Computed values

## Sc$_4$RuIr$_3$ (I4/mmm), neutral Ru-on-Ir antisite defect (site 2 of 2), 32-atom cell, from the pure elements
SG4 results
remark: doubtful: it includes the strain energy of another functional's geometry
E$_{form}$: 1.0 eV

## Ru$_4$Rh$_5$ (I4/mmm), neutral vacancy on the Rh sublattice (next to 6 Rh and 6 Ru), 27-atom cell
r²SCAN results
DOS near E$_F$ (about ±0.4 eV): 1.051 states/eV per atom

## FeSi-type ruthenium monosilicide (P2$_1$3)
PBEsol results
calculated largest energy gap near the Fermi level: 0.235 eV
calculated energy gap between occupied and unoccupied states: 0.235 eV
lab value: band gap 0.31 eV (activated resistivity)

## In$_3$Ag$_5$ (Amm2)
LDA results
enthalpy of formation: -0.1 eV per atom